Calculated properties

AlTeI7 (space group No. 7); HSE; computed min. direct gap 2.60 eV
CsAuSb (space group No. 12); r²SCAN; computed min. direct gap 0.11 eV
alpha-PbF2 (space group Pnma); HSE; computed min. direct gap 5.08 eV; vs lab value: PbF2 (CaF2 type, Fm-3m): band gap 5.0 eV (approximate)
Rb2TiBr6 (space group Fm-3m); GGA-PBE; computed min. direct gap 1.53 eV
CsLuHf2O6 (space group No. 162); HSE; computed min. direct gap 6.06 eV
Cs2HfO3 (space group Cmcm); HSE; computed min. direct gap 5.45 eV
LiMn4O8 (space group Pm); r²SCAN+U; computed min. direct gap 0.98 eV
Ga4P5H3 (space group No. 1); HSE; computed min. direct gap 2.81 eV
inverse spinel nickel ferrite (space group No. 74); HSE; computed min. direct gap 3.12 eV; density ρ 5.38 g/cm^3; signed distance to the hull of all other phases (positive above) -42 meV atom⁻¹; vs lab value: NiFe2O4 (trevorite, Fd-3m): density 5.164 g/cm³ (observed specific gravity, natural mineral)
CsSnBrCl2 (space group No. 127); HSE; computed min. direct gap 1.15 eV; vs lab value: CsSnBrCl2 (alloy, Pm-3m): band gap 2.42 eV (diffuse reflectance)
KCaH3 (space group Pnma); HSE; computed min. direct gap 4.54 eV
CsCuThSe3 (space group Cmcm); HSE; computed min. direct gap 2.60 eV
KMoOCl4 (space group No. 75); r²SCAN+U+rVV10; computed min. direct gap 2.05 eV
Ba2HgPdO4 (space group P4/mmm); HSE; computed min. direct gap 1.93 eV
Tl2Y2SnS5 (space group No. 160); HSE; computed min. direct gap 1.42 eV
CsCeYbF6 (space group F-43m); r²SCAN+U; computed min. direct gap 0.24 eV